Calculated properties

Compound, Symmetry, expt., Functional, Remark, Result
rhombohedral neodymium aluminate, -, -, HSE06, 4f levels left out, calculated direct gap E_g^dir 5.79 eV
dilead molybdate (Pb2MoO5), "C2/m, monoclinic", -, HSE06, -, calculated direct gap E_g^dir 4.07 eV
pyroxene-type BiGaO3, -, -, HSE06, -, calculated direct gap E_g^dir 3.18 eV; density ρ 7.74 g/cm^3; energy above the convex hull of competing phases 15 meV per atom
Tb(CN2)F, "Cmcm, orthorhombic", -, HSE06, 4f levels left out, calculated direct gap E_g^dir 4.06 eV
YIn(BO3)2, "R-3, rhombohedral", -, r2SCANh, -, calculated direct gap E_g^dir 6.15 eV; calculated energy gap including spin-orbit interaction 5.67 eV; density ρ 4.81 g/cm^3; energy above the convex hull of competing phases 17 meV per atom
GdAsTe, "Pnma, orthorhombic", -, HSE06, -, calculated direct gap E_g^dir 0.54 eV
SiO2, P6222, "SiO2 (P42/mnm): optical gap = 8.75 eV (single crystal, 290 K, optical absorption threshold)", r²SCAN, -, calculated direct gap E_g^dir 6.50 eV
HgCrTeO6, "C2/c, monoclinic", -, HSE06, -, calculated direct gap E_g^dir 2.87 eV; calculated energy gap including spin-orbit interaction 2.85 eV
BaSiTeO6, "P312, trigonal", -, HSE06, -, calculated direct gap E_g^dir 5.65 eV; density ρ 5.17 g/cm^3; energy above the convex hull of competing phases 24 meV per atom
Na3TlFe2O6, "C2/m, monoclinic", -, r2SCAN+U, -, calculated direct gap E_g^dir 2.13 eV; calculated energy gap including spin-orbit interaction 2.13 eV
Bi2In4O9, "Pbam, orthorhombic", -, HSE06, -, calculated direct gap E_g^dir 3.75 eV; calculated energy gap including spin-orbit interaction 3.56 eV
chalcopyrite LGSe, -, "band gap = 3.3 eV (powder, diffuse reflectance)", HSE06, -, calculated direct gap E_g^dir 3.23 eV
Hg2TeO5, "Pna21, orthorhombic", -, HSE06, -, calculated direct gap E_g^dir 1.86 eV
Hg3BeTe4, "P-43m, cubic", -, HSE06, -, calculated direct gap E_g^dir 0.85 eV
Sc6TeO12, "R-3, rhombohedral", -, HSE06, -, calculated direct gap E_g^dir 5.57 eV; calculated energy gap including spin-orbit interaction 5.58 eV; density ρ 4.55 g/cm^3; energy above the convex hull of competing phases -15 meV per atom
CuCd2GaSe2S2, "Cm, monoclinic", -, HSE06, -, calculated direct gap E_g^dir 0.77 eV
Mg2Sn2As3P, "C2, monoclinic", -, HSE06, -, calculated direct gap E_g^dir 1.49 eV
La2Si3O9, P-1, -, HSE06, -, calculated direct gap E_g^dir 6.26 eV
Ba3Al10TiO20, "C2/m, monoclinic", -, HSE06, -, calculated direct gap E_g^dir 5.23 eV
YS2, Immm, -, HSE06, -, calculated direct gap E_g^dir 2.15 eV
Zn2GeTe4, "I-42m, tetragonal", -, HSE06, -, calculated direct gap E_g^dir 1.62 eV
Na2Sc(CO3)(PO4), "P21/m, monoclinic", -, PBE0, -, calculated direct gap E_g^dir 7.49 eV; density ρ 2.54 g/cm^3; energy above the convex hull of competing phases 9 meV per atom
Zn2SnO4, P4122, "Zn2SnO4 (spinel, Fd-3m): density = 6.393 g/cm³ (X-ray density)", HSE06, -, calculated direct gap E_g^dir 3.28 eV; density ρ 6.40 g/cm^3; energy above the convex hull of competing phases 8 meV per atom
Al5P3Se3, "Cm, monoclinic", -, HSE06, -, calculated direct gap E_g^dir 2.15 eV; calculated energy gap including spin-orbit interaction 2.11 eV; density ρ 3.13 g/cm^3; energy above the convex hull of competing phases 41 meV per atom
HoTa3O9, "P21/m, monoclinic", -, r2SCANh, 4f levels left out, calculated direct gap E_g^dir 4.93 eV; calculated energy gap including spin-orbit interaction 4.70 eV
ordered Hg0.5Zn0.5Te, "I-42d, tetragonal", -, HSE06, -, calculated direct gap E_g^dir 1.05 eV
zincblende zinc sulphide, "F-43m, cubic", "band gap = 3.8 eV (zincblende, direct)", HSE06, -, calculated direct gap E_g^dir 3.38 eV
AuAsO4, "C2/c, monoclinic", -, HSE06, -, calculated direct gap E_g^dir 3.77 eV
RbCuMnS2, "I-4m2, tetragonal", -, HSE06, -, calculated direct gap E_g^dir 3.09 eV
K3Tb(PO4)2, P21/m, -, HSE06, 4f levels left out, calculated direct gap E_g^dir 7.06 eV; calculated energy gap including spin-orbit interaction 6.99 eV
Rb2Zn3SiAs4, "C222, orthorhombic", -, HSE06, -, calculated direct gap E_g^dir 0.91 eV
Rb6AlSb3, P21/m, -, HSE06, -, calculated direct gap E_g^dir 0.95 eV